DFT results

cubic GeAl₂O₄ (Fd-3m) by MACE-MPA-0 (machine-learned potential) (remark: without LO-TO splitting) -> top zone-centre optical mode 684 1/cm
orthorhombic SrPbPI (Pmm2) by PBE+D3(BJ) (remark: without LO-TO splitting) -> top zone-centre optical mode 272 1/cm
monoclinic SnC₃O₈ (C2/m) by PBE (remark: without LO-TO splitting) -> top zone-centre optical mode 1030 1/cm
rhombohedral GeSb₂Se₂Te₂ (R-3m) by SevenNet-l3i5 (machine-learned potential) (remark: without LO-TO splitting) -> top zone-centre optical mode 178 1/cm
wurtzite indium nitride, +3% biaxial strain parallel to (0001) by PW91 (remark: without LO-TO splitting) -> top zone-centre optical mode 523 1/cm; vs experiment: InN (F-43m): highest zone-centre phonon 457 cm⁻¹ (film, Raman scattering)
fluorite-type nickel disilicide, under an applied pressure of 16 GPa by rSCAN (remark: without LO-TO splitting) -> top zone-centre optical mode 386 1/cm
rhombohedral BiSbSe₃ (R3m) by rev-vdW-DF2 (remark: without LO-TO splitting) -> top zone-centre optical mode 189 1/cm
hexagonal ScN (scandium nitride) (P6₃mc), with the lattice vectors of InN by PBEsol (remark: without LO-TO splitting) -> top zone-centre optical mode 519 1/cm; vs experiment: ScN (Fm-3m): highest zone-centre phonon 340.7 cm⁻¹ (film, spectroscopic ellipsometry)
tetragonal ZrSe₂ (zirconium diselenide) (I-42d) by MACE-MPA-0 (machine-learned potential) (remark: without LO-TO splitting) -> top zone-centre optical mode 221 1/cm
trigonal CaMg₂PBi (P3m1), +1.2% biaxial strain parallel to (11-20) by PBEsol (remark: without LO-TO splitting) -> top zone-centre optical mode 286 1/cm
rhombohedral Al₂AsSb (R3m) by LDA (remark: without LO-TO splitting) -> top zone-centre optical mode 365 1/cm
monoclinic ZnSiN₂ (zinc silicon nitride) (P2₁/c) by PET-MAD-S 1.6 (machine-learned potential) (remark: without LO-TO splitting) -> top zone-centre optical mode 915 1/cm
Ga4P3As (Amm2) by PBEsol (remark: without LO-TO splitting) -> top zone-centre optical mode 356 1/cm
orthorhombic MoAg (Cmmm), -1.2% [100] uniaxial strain by MACE-MPA-0 (machine-learned potential) (remark: without LO-TO splitting) -> top zone-centre optical mode 171 1/cm
beta-tin Si (I41/amd) by rev-vdW-DF2 (remark: without LO-TO splitting) -> top zone-centre optical mode 316 1/cm; vs experiment: Si (diamond cubic, Fd-3m): highest zone-centre phonon 520 cm⁻¹ (single crystal, micro-Raman)
orthorhombic SiGeO₄ (Pnc2) by PBE (remark: without LO-TO splitting) -> top zone-centre optical mode 819 1/cm
trigonal FePt₅ (P-3m1) by EAM (force field) (remark: without LO-TO splitting) -> top zone-centre optical mode 237 1/cm
CsSbP2O8 (P-3), +0.8% uniaxial strain along [0001] by PBEsol (remark: without LO-TO splitting) -> top zone-centre optical mode 1220 1/cm
ZnCdS2 (P4/mmm) by PBEsol (remark: without LO-TO splitting) -> top zone-centre optical mode 288 1/cm
rhombohedral SnSi₄C₅ (R3m) by GFN1-xTB (tight binding) (remark: without LO-TO splitting) -> top zone-centre optical mode 876 1/cm
tetragonal B₂PN (P-4m2), -2.4% equibiaxial strain in (001), other strain components zero by GFN1-xTB (tight binding) (remark: without LO-TO splitting) -> top zone-centre optical mode 938 1/cm
monoclinic ZrHfSi₂ (P2₁/m) by PET-OMat-S (machine-learned potential) (remark: without LO-TO splitting) -> top zone-centre optical mode 389 1/cm
cubic Si₃Ge₅ (P-43m) by PBEsol (remark: without LO-TO splitting) -> top zone-centre optical mode 402 1/cm
trigonal GaSbO₄ (gallium antimonate) (P3₁21) by PBE (remark: without LO-TO splitting) -> top zone-centre optical mode 824 1/cm